First-principles data

- In2SSe (R3m): PET-MAD-S 1.6+D3(BJ) (machine-learned potential) formation enthalpy -0.71 eV per atom
- SrPbTi2O6 (Pmm2), -1.5% biaxial strain in the (010) plane: PBEsol (remark: doubtful) directional harmonic mean hole mass ⟨1/m_h*⟩⁻¹ 0.862 mₑ
- KLaO6Sn2 (P4/mmm): r2SCAN calculated band gap 1.84 eV
- MoS8TaW2 (P-6m2), +0.5% isotropic strain within the (0001) plane: PBE+D3(BJ) unit-cell edge length a 3.206 Å, lattice parameter c 24.05 Å, density ρ 6.989 g/cm3, mean NN distance 2.424 Å, distance from tungsten to the closest atom in its first coordination shell 2.418 Å, first-shell W bond distance (max.) 2.418 Å
- CdO (P4_2/mnm): optB88-vdW bulk modulus K 84 GPa; vs experiment: CdO (Fm-3m): bulk modulus = 150 GPa (powder, high-pressure X-ray diffraction)
- MoS10Ti2W2, isolated sheet, lattice parameters set to Nb2W2MoS10 values: r2SCAN IP 6.25 eV
- vacancy-ordered double perovskite Cs2I6Pt, +2.4% isotropic strain within the (111) plane: SevenNet-0 (machine-learned potential) E(ε) − E(0) 1.856 meV per atom, average in-plane stress (σ_xx + σ_yy)/2 (tensile > 0) 0.285 GPa
- GdScIr4 (F-43m): PBE magnetic moment per atom 1.17 Bohr magnetons per atom
- GeMnO6Sr2 (P-3m1), under 3 GPa: PBE (remark: not the ground state) magnetic moment per atom 0.30 Bohr magnetons per atom
- Ag2Au3In2Sn3 (Pm): PBEsol calculated band gap 0.00 eV
- Al2AsSb (R3m), shear strain of +6.75% between the [1-100] and [0001] directions: PBE (remark: without LO-TO splitting) highest Γ-point phonon frequency 345 1/cm
- LiOSbSe (R3m): PBEsol formation enthalpy -0.93 eV per atom
- hcp Tl: RPBE ρ_0 × λ (∥ c) 9.591 10⁻¹⁶ Ω m²
- HfLi2O3 (C2/m), +1% isotropic strain within the (001) plane: GW (G₀W₀@PBEsol) calculated band gap 6.24 eV
- Cd2MgO4Zn (R3m): PBEsol (remark: doubtful: the gap is so narrow that the bands may be inverted) directional harmonic mean hole mass ⟨1/m_h*⟩⁻¹ 0.226 mₑ
- BaMo6S8 (R-3), -1.5% biaxial strain in the (0001) plane: r2SCAN unit-cell edge length a 9.227 Å, lattice parameter c 11.92 Å, density ρ 5.496 g/cm3, mean NN distance 2.454 Å, distance from barium to the closest atom in its first coordination shell 3.017 Å, first-shell Ba bond distance (max.) 3.193 Å; vs experiment: unstrained BaMo6S8 (rhombohedral, R-3): a = 9.31, c = 11.7 Å (hexagonal axes)
- AgSn2As2 (R-3m): PBEsol density ρ 7.202 g/cm3, mean NN distance 2.744 Å, unit-cell edge length a 3.970 Å, lattice parameter c 25.09 Å, average nearest-neighbor distance at the 6-coordinate Ag site 2.764 Å
- Au2FeNi (P4/mmm): PBEsol (remark: not the ground state) DOS within ~0.2 eV of E_F 1.329 states/eV per atom, average Fermi velocity 2.076 10⁵ m/s, spin polarization near E_F -76.54 %, maximum local spin moment 2.999 μ_B
- BiCuLiRh (F-43m): PBE DOS within ~0.2 eV of E_F 0.644 states/eV per atom, average Fermi velocity 4.682 10⁵ m/s
- Sn2ZrSiO6 (Amm2): r2SCAN+rVV10 effective mass of electrons 0.34 mₑ
- Nb2S3Se (P3m1): PBE+D3(BJ) formation enthalpy -1.08 eV per atom
- CoHfSi2V (I-4m2): LDA total DOS at the Fermi energy 0.686 states/eV per atom, spin polarization near E_F -15.25 %, maximum local spin moment 0.733 μ_B
- LiAsSe2 (P4/mmm): r2SCAN+D3(BJ) (remark: doubtful) DOS within ~0.2 eV of E_F 0.134 states/eV per atom
- TiW2AlCo8 (P3m1): SevenNet-l3i5 (machine-learned potential) cell volume per atom 12.0 Å³/atom